First-principles data

We ran r²SCAN on tetragonal CdS (space group P4₂/mnm) and found that its mean high-frequency relative permittivity is 5.163 and its orientationally averaged refractive index in the long-wavelength limit is 2.272. As measured, CdS (phase not stated) has a refractive index of 2.5 (average). As measured, CdS (wurtzite, P63mc) has an electronic permittivity of 5.4.
When monoclinic Y₂Ag₂SeS₃ (space group Cm) is calculated with HSE, the avg. distance from S to its 5 NNs is 2.696 Å and the avg. distance from Se to its 5 NNs is 2.816 Å.
We ran LAK on cubic Si (space group Ia3̄) (-1% biaxial strain in the (111) plane) and found that its atomic volume is 18.4 A^3/atom. In the lab, unstrained Si (Ia-3) shows a volume of 18.26 Å³/atom (diffraction).
We ran WC on SrMg2As2 (space group P-3m1) and found that its calculated direct band gap is 1.562 eV.
We ran r2SCANh on triclinic Pd₂P₄S₅O₇ (space group P1) and found that its calculated band gap E_g is 2.40 eV.
We ran LDA on trigonal InGeAlTe₃ (space group P3m1) and found that its DOS within ~0.2 eV of E_F is 0.237 states/eV per atom.
We ran PET-OMAD-S+D3(BJ) (machine-learned potential) on trigonal Al₆P₅As (space group P3m1) (at 0.5 GPa) and found that its isotropic average of the lattice thermal conductivity tensor at 300 K is 39.78 W m⁻¹ K⁻¹, its in-plane (⊥ c) lattice thermal conductivity at 300 K is 45.99 W m⁻¹ K⁻¹, its lattice thermal conductivity κ_L along c at 300 K is 27.37 W m⁻¹ K⁻¹ and its directionally averaged lattice thermal conductivity at 300 K without isotope scattering is 39.78 W m⁻¹ K⁻¹.
When tetragonal CuMn₂InS₄ (space group I4̄2m) is calculated with r2SCAN+rVV10, the net spin moment is 0.00 μB per atom.
When tetragonal Y₃Zn₂Ga (space group P4/mmm) is calculated with HSE, the DOS within ~0.2 eV of E_F is 0.576 states/eV per atom, the G_VRH is 40.05 GPa, the VRH Young's modulus is 99.18 GPa, the elastic constant C11 is 94.98 GPa, the elastic constant C12 is 45.03 GPa and the elastic constant C13 is 48.50 GPa.
When monoclinic NaLiZnGeSe₄ (space group Pc) is calculated with PET-MAD-S 1.6 (machine-learned potential), the bulk elastic modulus is 34 GPa.
We ran r2SCAN+D3(BJ) on monoclinic TiZr₂S₂Se₄ (space group C2/m) (+0.75% biaxial strain in the (010) plane) (remark: without LO-TO splitting) and found that its highest Γ-point phonon frequency is 316 cm⁻¹.
When cubic Mg₂HgGe (space group Fm3̄m) is calculated with r²SCAN, the formation enthalpy is -0.14 eV atom⁻¹.